Simulation summary

We ran DFT (LDA) on cattierite (cobalt disulfide) and found that its bulk modulus B$_0$ is 165 GPa. In experiments on CoS2 (Pa-3), the bulk modulus is 118.3 GPa (cattierite, single crystal, linear P-V fit to 3.6 GPa, static compression).
When Bi2MnTe4 (R-3m) is calculated with r2SCAN+D3 (remark: D3 may have made this false), the bulk modulus B$_0$ is 32 GPa.
We ran r2SCANh on B2 YMg (Pm-3m) and found that its bulk modulus B$_0$ is 45 GPa. When YMg (Pm-3m) is measured, the bulk modulus is 42 GPa (Voigt average from measured stiffnesses).
When MoB-type tungsten monoboride is calculated with rev-vdW-DF2, the bulk modulus B$_0$ is 350 GPa. As measured, it has a bulk modulus of 381 GPa (powder, radial X-ray diffraction in a diamond anvil cell to 36 GPa).
When LiI (Fm-3m) is calculated with DFT-r2SCAN, the bulk modulus B$_0$ is 20 GPa. As measured, LiI (Fm-3m) has a bulk modulus of 19.2 GPa (rocksalt, 298 K, room-temperature data).
When YAB (YAB) is calculated with r2SCANh, the bulk modulus B$_0$ is 210 GPa.
We ran vdW-DF3-opt2, Reuss's bound, as under hydrostatic pressure on niobium triselenide (P2$_1$/m) and found that its bulk modulus B$_0$ is 44 GPa.
When ZnTe (F-43m) is calculated with r2SCAN0, the bulk modulus B$_0$ is 52 GPa. In the lab, ZnTe (F-43m) shows a bulk modulus of 51 GPa.
When cubic cesium lead chloride is calculated with PBE0, the bulk modulus B$_0$ is 23 GPa. In the lab, CsPbCl3 (Pm-3m) shows a bulk modulus of 20.5 GPa (cubic perovskite, 323 K, adiabatic, from single-crystal constants, pulse ultrasonic elastic constants).
We ran optB88-vdW on chalcopyrite ZnGeAs2 (I-42d) and found that its bulk modulus B$_0$ is 60 GPa.
When zinc-blende CuCl (F-43m) is calculated with r2SCAN0, the bulk modulus B$_0$ is 52 GPa. When it is measured, the bulk modulus is 39.3 GPa (sphalerite).
When half-Heusler titanium nickel tin is calculated with DFT-r2SCAN, the bulk modulus B$_0$ is 137 GPa. Experimentally, TiNiSn (F-43m) has a bulk modulus of 124.9 GPa.
We ran HSE06+D3 on hcp Gd (P63/mmc) and found that its bulk modulus B$_0$ is 41 GPa. In experiments on it, the bulk modulus is 38.3 GPa (measurement temperature between 1 and 300 K).
When chalcopyrite cadmium germanium arsenide is calculated with vdW-DF3-opt2, the bulk modulus B$_0$ is 56 GPa. Measurements on it find a bulk modulus of 69.9 GPa (from the measured elastic constants of Hailing et al. 1982).
We ran PBE+D3, Reuss's bound, as under hydrostatic pressure on BaFeSi$_4$O$_{10}$ (P4/ncc) (remark: D3 may have made this false) and found that its bulk modulus B$_0$ is 80 GPa. Measurements on BaFeSi4O10 (P4/ncc) find a bulk modulus of 62 GPa (gillespite I (tetragonal), single crystal, isothermal, static compression).
When B1 barium oxide is calculated with PET-OMat, Reuss's bound at 300 K, on a structure that the potential relaxed and DFT didn't, the bulk modulus B$_0$ is 60 GPa. Experimentally, it has a bulk modulus of 69 GPa (NaCl type, mean cation polyhedral modulus, equals crystal's by symmetry).
We ran DFT-HSE06 on strontium nitrate (Pa$\bar{3}$) and found that its bulk modulus B$_0$ is 31 GPa. As measured, it has a bulk modulus of 33.7 GPa (at 293 K).
When barium zinc fluoride (Cmc2$_1$) is calculated with vdW-DF3-opt2, the bulk modulus B$_0$ is 59 GPa.
We ran rev-vdW-DF2, Reuss's bound, as under hydrostatic pressure on CuCrO2 (R-3m) and found that its bulk modulus B$_0$ is 133 GPa. As measured, it has a bulk modulus of 156.7 GPa (powder, high-pressure X-ray diffraction).
When BaV$_2$O$_6$·H$_2$O (P2$_1$2$_1$2$_1$) is calculated with HSE06+D3, the bulk modulus B$_0$ is 37 GPa.
We ran r2SCAN0 on BN (F-43m) and found that its bulk modulus B$_0$ is 414 GPa. Experiment gives BN (F-43m) a bulk modulus of 382 GPa (zincblende, angle-dispersive XRD).
When YbTe (Fm-3m) is calculated with optB88-vdW, the bulk modulus B$_0$ is 41 GPa. In experiments on YbTe (Fm-3m), the bulk modulus is 46 GPa (298 K).
We ran r2SCAN0 on ceria (CeO$_2$) (Fm$\bar{3}$m) and found that its bulk modulus B$_0$ is 219 GPa. In experiments on it, the bulk modulus is 220 GPa (powder, high-pressure synchrotron X-ray diffraction).
We ran AFQMC, under hydrostatic pressure on HgIn2Te4 (I-42m) (on the r2SCAN+rVV10 structure) (remark: in a supercell of 7 atoms, carried to the infinite crystal by the RPA) and found that its bulk modulus B$_0$ is 32 GPa. In experiments on it, the bulk modulus is 29.9 GPa (defect stannite, single crystal, 77 K, ultrasonic).